Computed values

Cs₂MgSn₃Se₈ [No. 19] by r2SCANh → cell volume per atom 35.1 Å^3/atom; vs lab value: volume 33.29 Å³/atom (293 K, diffraction)
Ba₂In₂Se₅ [No. 61] by revTPSS → cell volume per atom 31.0 Å^3/atom; vs lab value: volume 30.57 Å³/atom (diffraction)
V2AlC MAX phase [P63/mmc] by HSE06 hybrid DFT → cell volume per atom 11.6 Å^3/atom
1T-palladium ditelluride by r2SCAN-L → cell volume per atom 25.6 Å^3/atom; vs lab value: volume 23.90 Å³/atom (113 K, diffraction)
Ba₅(BO₃)₃F [No. 62] by r2SCAN+D4 → cell volume per atom 16.0 Å^3/atom; vs lab value: volume 16.12 Å³/atom (293 K, diffraction)
MnPd [No. 221] by vdW-DF-cx → cell volume per atom 14.0 Å^3/atom; vs lab value: volume 15.63 Å³/atom (diffraction)
B2 ZrCo [Pm-3m] by r2SCAN+D3 → cell volume per atom 16.2 Å^3/atom; vs lab value: volume 16.09 Å³/atom (diffraction)
LaTi2Al20 [Fd-3m] by BLYP → cell volume per atom 18.3 Å^3/atom; vs lab value: volume 17.52 Å³/atom (298 K, diffraction)
Cu4O3 [I41/amd] by PBE+D3 → cell volume per atom 12.0 Å^3/atom; vs lab value: volume 12.09 Å³/atom (diffraction)
Re₄Si₇ [No. 8] by r2SCAN+rVV10 → cell volume per atom 13.6 Å^3/atom
AuBe5-type ZrNi₅ by optB88-vdW → cell volume per atom 12.5 Å^3/atom
half-Heusler DyNiSb by vdW-DF2 → cell volume per atom 23.2 Å^3/atom; vs lab value: volume 20.92 Å³/atom (diffraction)
Pb₇O₄(BO₃)Br₃ [No. 15] by RPBE (remark: it relaxed far from the starting structure) → cell volume per atom 25.8 Å^3/atom; vs lab value: volume 21.17 Å³/atom (293 K, diffraction)
CsTmZnTe₃ [No. 63] by rVV10 → cell volume per atom 36.0 Å^3/atom; vs lab value: volume 34.86 Å³/atom (153 K, diffraction)
Zn2SiO4 [R-3] by LAK → cell volume per atom 12.7 Å^3/atom; vs lab value: volume 12.42 Å³/atom (diffraction)
lawrencite (FeCl2) [R-3m] by revPBE (remark: it relaxed far from the starting structure) → cell volume per atom 29.9 Å^3/atom; vs lab value: volume 21.91 Å³/atom (diffraction)